LMBJ gives CdYAsSe (space group R3m, rhombohedral) a CBM effective mass of 0.26 m0.
SevenNet-l3i5 (machine-learned potential) predicts that CsRb3Na2P2 (space group P3m1, trigonal) has a B_0 of 15 GPa.
PET-OMat-S (machine-learned potential) gives PbSi3Ge4 (space group Pm, monoclinic) (remark: without LO-TO splitting) a maximum zone-center phonon frequency (no LO-TO splitting) of 431 cm-1.
GGA-PBEsol predicts that PbAg2Se2 (space group P-3m1, trigonal) has a B_0 of 62 GPa.
r²SCAN+SOC gives RhPt2Ge2 (space group P-3m1, trigonal) an E_form of -0.28 eV/atom.
SevenNet-0 (machine-learned potential) gives MgZnHf4In6 (space group C2/m, monoclinic) a cell volume per atom of 21.3 Å3/atom.
r2SCAN meta-GGA gives MgSeO (space group P213, cubic) a polycrystalline transverse sound velocity of 3.317 km s⁻¹ and an elastic-constant Debye temperature T_D of 446.5 K.
HSE06 hybrid DFT gives LiBiCl6 (space group P312, trigonal) (remark: doubtful) a harmonic mean of the directional hole effective masses of 2.303 m0.
PET-OMat-S (machine-learned potential) gives V3Co6ZnGa2 (space group Immm) a polycrystalline transverse sound velocity of 3.454 km s⁻¹ and an elastic-constant Debye temperature T_D of 502.7 K.
LAK predicts that RbMg3ZnPAs2 (space group Pmm2) (remark: doubtful: it includes the strain energy of another functional's geometry) has an E_form of -0.66 eV/atom.
HSE06 hybrid DFT predicts that LaPdIn2Si (space group Imm2, orthorhombic) has a cell volume per atom of 22.1 Å3/atom.
AM05 predicts that rutile SnO2 (space group P42/mnm, tetragonal) (under 4.5 GPa pressure) has a cell volume per atom of 12.0 Å3/atom. In experiments on SnO2 (P42/mnm) at ambient pressure, the volume is 11.97 Å³/atom (diffraction).
rev-vdW-DF2 predicts that Sb4GaNAs4 (space group I-4) (remark: without LO-TO splitting) has a maximum zone-center phonon frequency (no LO-TO splitting) of 344 cm-1.
GGA-PBEsol predicts that Hf2V2N3 (space group Imm2, orthorhombic) has an elastic-constant Debye temperature T_D of 518.8 K.
optB88-vdW gives Sc2Zr2FeRuCo2 (space group I4mm) (+2.4% biaxial strain in the (001) plane) a density of electronic states g(E) within roughly 0.2 eV on either side of the Fermi level of 0.432 states/eV per atom, a strain energy per atom of 17.21 meV per atom and an average in-plane normal stress (+ tensile, − compressive) of 7.101 GPa.
MACE-MPA-0 (machine-learned potential) gives Sn2GeSi (space group P-4m2, tetragonal) (under 4 GPa pressure) a cell volume per atom of 26.4 Å3/atom.
GGA-PBEsol gives Zr2Si (space group I4/mcm, tetragonal) a cell volume per atom of 18.8 Å3/atom. As measured, Zr2Si (I4/mcm) has a volume of 19.29 Å³/atom (diffraction).
HSE03 gives InSiTe3 (space group P-31m, trigonal) ((0001)-plane biaxial strain: +2.4%, cell clamped out of plane) a computed band gap of 0.87 eV.
PBEsol+DMFT gives MnGa2 (space group P6/mmm, hexagonal) a maximum dynamically screened moment of a d shell in the paramagnetic state of 3.393 μB and a largest instantaneous d-shell magnetic moment of 3.566 μB.
GGA-PBEsol gives Mg2CdZnO4 (space group P-4m2, tetragonal) a computed band gap of 1.32 eV.
PET-OMat-S (machine-learned potential) predicts that B3 MgTe (+0.8% [001] uniaxial strain) has a strain energy per atom of 0.111 meV per atom and a uniaxial stress (tension positive) of 0.115 GPa.
OFR2 predicts that ScTaO4 (space group I-4m2) has a cell volume per atom of 13.1 Å3/atom.
WC gives Sc2N (space group I41/amd) a density of electronic states g(E) within roughly 0.2 eV on either side of the Fermi level of 1.027 states/eV per atom.
OFR2 gives AlB4N5 (space group Imm2, orthorhombic) an E_form of -1.19 eV/atom.